| Crystal | Symmetry | System | Method | Remark | Calculated band gap [eV] | experimental value |
|---|---|---|---|---|---|---|
| CoTa3 | P4/mmm, No. 123 | - | LDA (VWN) | - | 0.0 | - |
| ordered RuAl2.25In0.75 | P2/m, No. 10 | - | optB88-vdW | - | 0.0 | - |
| RuZr2Si2 | Immm, No. 71 | under uniaxial strain of +0.5% in the [001] direction | r2SCAN+SOC | - | 0.0 | - |
| BiCdInCl6 | P312, No. 149 | - | DFT-HSE06 | - | 4.0 | - |
| gadolinium orthovanadate (GdVO4) | P4/nbm, No. 125 | - | HISS | - | 4.6 | - |
| VAlSr2O6 | Fm-3m, No. 225 | - | DFT-HSE06 | - | 2.6 | - |
| Ga2S2Te | I4_1md, No. 109 | under biaxial strain of -0.75% in the (110) plane | r2SCAN50 | - | 5.4 | - |
| RbCsHCl | R3m, No. 160 | under biaxial strain of +0.8% in the (0001) plane | LC-ωPBE | - | 9.4 | - |
| In2Ba3As3P | C2, No. 5 | - | DFT-HSE06 | - | 1.5 | - |
| La2PdSi | Amm2 | - | DFT-HSE06 | - | 0.0 | - |
| NbHfWO6 | P1, No. 1 | in the WHfTiO6 lattice | DFT-HSE06 | - | 0.0 | - |
| Ag2BaSiS3Se | Cm, No. 8 | - | r2SCAN+D3(BJ) | - | 1.2 | - |
| half-Heusler IrNbGe | F-43m, No. 216 | - | evGW0@PBEsol | - | 1.0 | - |
| YCuZnAl | R3m | - | DFT-r2SCAN | - | 0.0 | - |
| CuLi5O4 | C2/m, No. 12 | under biaxial strain of -1% in the (100) plane | PBEsol+U | - | 0.9 | - |
| TaTiSi2 | P2/m, No. 10 | in the TiTaAl2 lattice | DFT-PBEsol | - | 0.0 | - |
| Pt5S3Se5Te2 | P3m1 | at 2 GPa | HSE06+D3(BJ) | - | 0.0 | - |
| GaAlBeTe3Se | P1, No. 1 | - | OFR2 | - | 1.2 | - |
| InGaN2 | P-4m2 | at 15 GPa | DFT-HSE06 | - | 1.8 | In0.5Ga0.5N (alloy, wurtzite, P63mc): band gap = 1.75 eV (film, 295 K, optical absorption) |
| Ga5InAs6 | P3m1, No. 156 | - | BLYP+D3 | - | 0.0 | - |
| MgCaSe2 | P4/mmm, No. 123 | - | rev-vdW-DF2 | - | 1.3 | - |
| Y2O2Se | P-3m1 | +3.6% biaxial strain in the (0001) plane, other dimensions held | DFT-PBEsol | - | 2.1 | - |
| NbZnI4 | C2/m | - | HISS | - | 0.0 | - |
| Pd2Ta | Cmcm, No. 63 | - | HISS+SOC | doubtful | 0.0 | - |
| Hg5Cd2Te7 | R3m, No. 160 | - | PBE0 | - | 0.7 | - |
| SrNa2S2 | P-3m1, No. 164 | - | MS2 | - | 3.5 | - |
| Hf2RuCu | Fm-3m | -0.8% uniaxial strain along [110] | DFT-r2SCAN | - | 0.0 | - |
| Ru2ZrSi2 | I4/mmm, No. 139 | - | LAK | - | 0.0 | - |
| Hf2RuAl3 | R-3m | - | DFT-PBEsol | - | 0.0 | - |
| PdLiKCl6 | P312, No. 149 | - | DFT-HSE06 | - | 2.7 | - |
| Cd2RuHf3 | P4/mmm, No. 123 | - | DFT-PBEsol | - | 0.0 | - |
| K2HSI | P2_1/m, No. 11 | - | DFT-HSE06 | - | 4.6 | - |